We ran r2SCAN on the (112) surface plane of Ca2BiMnO6 [P2_1/c, no. 14] and found that its surface energy is 0.68 J/m². We ran HSE06 on In2GeSe4 [C2/c, no. 15] and found that its calculated least direct gap is 0.46 eV and its calculated band gap with spin-orbit coupling is 0.16 eV. We ran HSE06, with r²SCAN's spin-orbit correction and a shift set by hand on Cd2OS [Pna2_1, no. 33] (light: lamp, lifetime: 1, gap: HSE06, bands: semilocal, shift: 0.43) (remark: with an input set by hand) and found that its calculated band gap in the cell is 2.06 eV. When Pt5B2 [C2/c, no. 15] is calculated with r2SCAN, the shear modulus is 34 GPa and the Young's modulus is 98 GPa. We ran r2SCAN on Ti3Rh2Al [Fd-3m, no. 227] and found that its bulk modulus is 169 GPa. When Li6PdZn2 [R-3m] is calculated with r2SCAN, the calculated band gap is 0.00 eV. As measured, ThSi2 (P6/mmm) has a volume of 20.38 Å³/atom (diffraction). When ThSi2 [P6/mmm] is calculated with r2SCAN, the volume is 20.4 Å³ per atom. When WOsBe [Ima2] is calculated with r²SCAN, at 300 K with vibrations, the volume at 300 K with vibrations by r2SCAN is 12.37 Å³ per atom. When Ba2GeSe [Cmcm, no. 63] is calculated with r²SCAN+rVV10, the net moment is 0.00 μB per atom. When TiSe (Pnma) is measured, the volume is 17.56 Å³/atom (diffraction). We ran r2SCAN on titanium monoselenide (TiSe) [Pnma, no. 62] and found that its volume is 17.6 Å³ per atom. We ran HSE06 on ZrV3O9 [Cc, no. 9] and found that its calculated least direct gap is 2.15 eV, its density is 2.89 g/cm³ and its energy above competing phases is 40 meV/atom. When Fe3O2(BO3) [Pbam, no. 55] is calculated with r²SCAN+U, the net moment is 0.00 μB per atom. We ran HSE06 on Th3Bi2N2 [C2/m, no. 12] and found that its calculated band gap is 0.00 eV. We ran r²SCAN+rVV10 on LiPN2 [I-42d] and found that its shear modulus is 107 GPa and its Young's modulus is 258 GPa. When BaB2S4 [Cc] is calculated with AFQMC on cohesion (against r²SCAN+rVV10), the correction by AFQMC to the cohesive energy is -0.14 eV per atom. When Fe2CuSn2 [Pmma] is calculated with PBEsol+DMFT at 600 K with a fixed double counting, paramagnetic, the paramagnet's gap by DMFT is 0.0 eV, the mass enhancement by DMFT is 3.07, the electronic heat capacity coefficient γ by DMFT, per formula unit is 35.8 mJ/(mol K²), the largest instantaneous local moment along one axis by DMFT is 2.17 μB and the lasting local moment by DMFT is 1.49 μB. When InAsTe3 [Cmc21] is calculated with HSE06, the calculated band gap is 0.64 eV. When ScSbS4 [P-1, no. 2] is calculated with r²SCAN+rVV10, the net moment is 0.00 μB per atom. We ran r²SCANh on ScInTe3 [C2/m, no. 12] and found that its net moment is 0.00 μB per atom. We ran r2SCAN on SrNiAl4Si2 [P4/mmm] and found that its tensile strain at the peak stress is 3 % and its ideal tensile strength along c is 2.98 GPa. When Ti2CuIn [I4/mmm, no. 139] is calculated with PBEsol, the bulk modulus is 125 GPa. When Ti6Fe7Al16 [Fm-3m, no. 225] is calculated with r2SCAN, the density is 4.42 g/cm³, the energy above competing phases is 51 meV/atom, the cohesive energy is 4.41 eV/atom and the states at Fermi level is 0.46 per eV per atom. When γ-aluminum oxyhydroxide [Cmc2_1, no. 36] is calculated with HSE06, the calculated least direct gap is 7.34 eV. When KAl2(PO4)2F·4H2O [Pba2, no. 32] is calculated with DD-r²SCANH, the calculated band gap is 9.77 eV. We ran r2SCAN on Cs3HSe2O8 phase III and found that its bulk modulus is 22 GPa. When InAl(BO3)2 [R-3] is calculated with AFQMC on cohesion (with the RPA's size correction), the cohesive energy by AFQMC is 6.154 eV per atom and the share of the cohesive energy that comes from correlation is 30 %. When hexagonal antiperovskite Ba3SbN is calculated with HSE06, the calculated least direct gap is 1.48 eV and the calculated band gap with spin-orbit coupling is 1.34 eV. We ran r²SCAN+rVV10 on CrMoS4 [P-6m2, no. 187] and found that its density is 4.33 g/cm³, its energy above competing phases is 95 meV/atom, its cohesive energy is 4.52 eV/atom and its states at Fermi level is 0.07 per eV per atom. When β-iron monoboride is calculated with PBEsol+DMFT at 600 K with a fixed double counting, the magnetic ions' share of the states at the poorer edge of the gap by DMFT, taken as 0 if there is no gap or a wide band sets it is 0.00 % and the mean lasting moment of the Fe atoms by DMFT is 0.94 μB. When the (110) surface plane of corderoite (Hg3S2Cl2) is calculated with r²SCAN+rVV10, the surface energy is 0.49 J/m². When Fe5CoAl6 [P2/m] is calculated with r2SCAN (remark: the magnetic order is undecided), the net moment is 0.00 μB per atom. We ran r2SCAN on Os5AlSi4 [P4/mmm] and found that its energy of formation is -0.40 eV per atom.